Zr3HfO8 (P-43m) by DFT-PBEsol => volume 10.9 Å^3/atom
WMo3N4 (P2/m), +2% uniaxial strain along [010] by BLYP => density of electronic states g(E) within roughly 0.2 eV on either side of the Fermi level 0.445 states/eV per atom
KGe2Br5 (I4/mcm) by DFT-PBEsol => K0 13 GPa
NbCsO3 (P4mm) by DFT-PBE => softest optical mode frequency at q = 0 (negative if unstable) 79.95 1/cm
CaZnO2 (R3m) by MACE-MPA-0 (machine-learned potential) => elastic tensor component C44 12.30 GPa, polycrystalline Poisson's ratio ν (Hill average) 0.390, vL (polycrystal) 5.569 km/s, speed of sound (shear waves, polycrystal) 2.368 km/s, Debye temperature (elastic) 321.7 K
MoW3S8 (P-6m2), (0001) biaxial strain, ε = -1.5% by vdW-DF-cx => computed min. direct gap 1.716 eV [experiment: Mo0.25W0.75S2 (alloy, P63/mmc): band gap = 2.27 eV (1 layer, 300 K, scanning tunnelling spectroscopy)]
NbVS4, freestanding sheet by DFT (LDA) => density of electronic states g(E) within roughly 0.2 eV on either side of the Fermi level 0.880 states/eV per atom
TiNbAlC (P-6m2), +0.5% biaxial strain in the (0001) plane by PET-MAD-S 1.6 (machine-learned potential) => volume 14.2 Å^3/atom
WNbS2Se2 (P-6m2), (0001) biaxial strain, ε = -1% by PBE+D3(BJ) => volume 18.8 Å^3/atom
Al2AsSb (F-43m), -1% biaxial strain in the (001) plane by HSE06@PBE => computed min. direct gap 1.139 eV
Rb3As5O9 (P31m) by SevenNet-l3i5 (machine-learned potential) => elastic tensor component C44 4.65 GPa, polycrystalline Poisson's ratio ν (Hill average) 0.312, vL (polycrystal) 2.507 km/s, speed of sound (shear waves, polycrystal) 1.310 km/s, Debye temperature (elastic) 155.6 K
Li8SiGeO8 (Amm2), uniaxial [010] strain of +1% by PBE+D3 => computed electronic band gap 4.38 eV